Computed values

At the DFT-PBEsol level, AgNa3Te (P63/m) shows an atomic volume of 28.8 Å³/atom.
At the SCAN+rVV10 level, GeO4Ti (I-4m2) (-2% equibiaxial strain in (001)) shows an atomic volume of 10.8 Å³/atom.
At the DFT-PBEsol level, AuGeSc (F-43m) (+0.8% uniaxial deformation along [111]) shows an atomic volume of 19.8 Å³/atom. As measured, unstrained AuGeSc (P63mc) has a volume of 18.34 Å³/atom (diffraction).
According to DFT-r2SCAN, WZr5 (C2/m) has an atomic volume of 21.9 Å³/atom.
At the PET-OMat-S+D3(BJ) (machine-learned potential) level, O2Pd (P63mc) (+1.5% equibiaxial strain in (0001)) shows an atomic volume of 11.7 Å³/atom.
According to DFT-PBEsol, MgPb4S5 (Immm) has an atomic volume of 24.2 Å³/atom.
According to DFT-PBEsol, S2SeZn3 (Imm2) has an atomic volume of 20.2 Å³/atom.
According to DFT (LDA), AlCdIn3O8Zn (R3m) has an atomic volume of 12.2 Å³/atom.
According to DFT-PBEsol, CCuLiY2 (P4/mmm) has an atomic volume of 18.5 Å³/atom.
According to DFT-HSE06, Cd2MgSe3 (Cmc21) (+1% equibiaxial strain in (001)) has an atomic volume of 28.4 Å³/atom.
According to BEEF-vdW, As4NbS4Ta3 (Pm) has an atomic volume of 18.3 Å³/atom.
According to PET-OMAD-S (machine-learned potential), Cs2SnTe4Zn2 (C2/m) has an atomic volume of 34.6 Å³/atom.
According to OFR2, AlRuY2 (P4/mmm) has an atomic volume of 21.2 Å³/atom.
At the DFT-PBEsol level, Ag2Ga2S3Te (C2) (+1.5% equibiaxial strain in (010)) shows an atomic volume of 23.1 Å³/atom.
According to HISS, C3SiTiV (P3m1) has an atomic volume of 11.3 Å³/atom.
At the DFT-PBEsol level, BaYNO (P4/mmm) shows an atomic volume of 17.8 Å³/atom.